First-principles data

At the r2SCAN level, monoclinic CrCoSn₂ (P2/m, no. 10) shows a net magnetization of 0.89 μB/atom.

According to PBE, orthorhombic AgCu₃Co₂Sn₂ (Amm2, no. 38) has a net magnetization of 0.22 μB/atom.

At the PBE level, tetragonal CrMoO₆ (P4/mmm, no. 123) shows a net magnetization of 0.03 μB/atom.

At the HSE03 level, orthorhombic Co₂SnO₄ (Imma, no. 74) (at the lattice parameters of Co₂RuO₄) shows a net magnetization of 0.86 μB/atom.

At the PBEsol level, orthorhombic Fe₂CoNi₅ (Pmmm, no. 47) ((100) plane strained biaxially by -2.4%, remaining dimensions unchanged) shows a net magnetization of 1.28 μB/atom.

At the PBE level, La2FeAlO6 (P4/mmm) shows a net magnetization of 0.25 μB/atom.

According to PBE, cubic Y₁₂Co₆In (Im-3, no. 204) has a net magnetization of 0.00 μB/atom.

At the PBEsol level, Na4CuPdF8 (P-1) (-1.6% biaxial strain in the (100) plane) shows a net magnetization of 0.07 μB/atom.

According to PBE, orthorhombic LaMnCo (Imma, no. 74) has a net magnetization of 1.05 μB/atom.

According to PBE, trigonal HfCrN₂ (P3m1, no. 156) (remark: not the ground state) has a net magnetization of 0.58 μB/atom.

At the r2SCAN level, Pb2HfRuO6 (P4/mmm) (remark: doubtful) shows a net magnetization of 0.21 μB/atom.

According to SCAN, RhMn (Pm-3m) (remark: not the ground state) has a net magnetization of 0.00 μB/atom.

At the PBE level, hexagonal MoWRu₄Co₂ (P-6m2, no. 187) ((0001) plane strained biaxially by +2%, remaining dimensions unchanged) shows a net magnetization of 0.41 μB/atom.

At the PBEsol level, rhombohedral Hf₂ZrCr₂N₅ (R3m, no. 160) (+1.5% (0001) biaxial strain) shows a net magnetization of 0.47 μB/atom.

At the PBE level, orthorhombic RuCoPdNi (Pmmm, no. 47) shows a net magnetization of 1.05 μB/atom.

At the LDA (VWN) level, orthorhombic Pt₃Fe (Cmmm, no. 65) (+1.5% (001) biaxial strain) shows a net magnetization of 0.98 μB/atom. As measured, unstrained Pt3Fe (disordered, Fm-3m) has a saturation moment per atom of 1 μB (disordered by plastic deformation, 24.9 at.% Fe).

According to PBE, cubic Ni (Fm-3m, no. 225) (remark: doubtful) has a net magnetization of 0.59 μB/atom. Experimentally, Ni (Fm-3m) has a saturation moment per atom of 0.616 μB.

At the PBE+U level, hexagonal Eu₂YCo₁₃C₂ (P6/mmm, no. 191) shows a net magnetization of 0.00 μB/atom.

According to PBEsol, Cd3MnTe4 (Pmm2) (+4.5% biaxial strain in the (001) plane, other dimensions held) has a net magnetization of 0.00 μB/atom.

According to PBE, rhombohedral Sb₂FeGaO₆ (R3, no. 146) (-1% (0001) biaxial strain) has a net magnetization of 0.50 μB/atom.

At the PBEsol level, rutile NiF2 (P42/mnm) (+0.8% biaxial strain in the (001) plane) shows a net magnetization of 0.00 μB/atom.

At the PBEsol level, La2ScFeO6 (P4/mmm) shows a net magnetization of 0.23 μB/atom.

According to PBE, tetragonal Fe₃Co₂Ni (P4/mmm, no. 123) has a net magnetization of 2.07 μB/atom.

At the PBE level, cubic TiBr₂ (Fm-3m, no. 225) shows a net magnetization of 0.67 μB/atom.

At the LDA+U level, rhombohedral Li₃Os₃PdO₈ (R-3m, no. 166) shows a net magnetization of 0.21 μB/atom.

According to PBE, Ti2Fe3Ga (P63/mmc) (remark: doubtful) has a net magnetization of 0.54 μB/atom.

At the PBE level, cubic Mo₄AlSe₈ (F-43m, no. 216) (relaxed from the Imm2 structure) (remark: doubtful: the cell's symmetry or starting geometry may have kept it from a lower structure) shows a net magnetization of 0.07 μB/atom.

According to LDA+U, monoclinic CdNiCl₄ (C2/m, no. 12) (ε_[010] = +1.2%, uniaxial) has a net magnetization of 0.33 μB/atom.

According to PBEsol, B2 NiMn (Pm-3m, no. 221) (under 20 GPa) has a net magnetization of 2.10 μB/atom.

At the LDA level, monoclinic CrNiB₈ (C2/m, no. 12) shows a net magnetization of 0.00 μB/atom.

According to rVV10, Fe2CoPd (P4/mmm) (on the lattice of Fe2CoNi) has a net magnetization of 1.83 μB/atom.

According to r2SCAN+rVV10, monoclinic LiMn₂O₃ (C2/c, no. 15) (remark: not the ground state) has a net magnetization of 1.50 μB/atom.